DFT results

Compound & Symmetry & System & Functional & Remark & Result & measured \\
\hline
alpha-cristobalite GeO₂ & P4₁2₁2 & (100) surface plane, 7.4 Å thick layer & PBE & - & calculated band gap Eg 2.74 eV & bulk GeO2 (rutile, P42/mnm): band gap = 4.68 eV (10 K, optical absorption) \\
orthorhombic ordered Ta₀.₅Nb₀.₅P & Imm2 & - & PET-OMat-S+D3(BJ) (machine-learned potential) & - & formation energy per atom -1.03 eV per atom & - \\
tetragonal Zn₃PbSn₂P₆ & P4̄m2 & P-site Se (SeP) (site 2 of 3), 1 out of 12 & PBE+D3(BJ) & doubtful: it includes the strain energy of another functional's geometry & substitution energy E_sub 0.02 eV & - \\
trigonal MgSiN₂ & P3m1 & N-site S (SN) (3-fold site), 1 out of 18 & PBE+D3 & doubtful: it includes the strain energy of another functional's geometry & substitution energy E_sub 2.01 eV & - \\
gray antimony (Sb) & - & (0001) surface plane, 14.7 Å thick layer & PBE+D3(BJ) & - & work function φ 4.18 eV & Sb (R-3m): work function = 4.55 eV (polycrystal, preferred literature value) \\
GaAl & C2/m & (100) surface, 18.9 Å film & r²SCAN & doubtful: the k-mesh, or the interpolation on it, may be too coarse & electronic density of states near the Fermi level (within about 0.2 eV) 0.345 states/eV per atom & - \\
Sb₂Se₂Te & - & neutral Se-site vacancy (VSe) (3-fold site) in a sheet, with +1.5% equibiaxial in-plane strain applied to a 35-atom cell & PBE & doubtful & E_vac − E_VBM 4.33 eV & - \\
orthorhombic ordered Ta₀.₅Nb₀.₅N & Imm2 & (100) surface plane, 7.3 Å thick layer & PBEsol & - & average nearest-neighbor distance 2.128 Å; film thickness (nucleus to nucleus) 5.722 Å; minimum atomic pair distance r_min 2.034 Å & - \\
YIn2GaO6 & R3 & neutral Ga-on-Y antisite, 40-atom cell, from the pure elements & r²SCAN & doubtful: it includes the strain energy of another functional's geometry & defect formation energy 5.50 eV & - \\
trigonal InGaAlSb₃ & P3m1 & neutral F interstitial (Fᵢ), 24-atom cell, μi = μi(pure element) & SevenNet-0 (machine-learned potential) & - & defect formation energy -2.37 eV & - \\
monoclinic In₂GaAl₃N₆ & Cm & neutral Al self-interstitial (Alᵢ), 36-atom simulation cell & PBEsol & - & largest displacement of a host atom 1.289 Å & - \\
In4Sb3As & P-43m & neutral H interstitial, 32-atom cell & revPBE+D3(BJ) & - & calculated highest occupied to lowest unoccupied eigenvalue gap 0.000 eV & - \\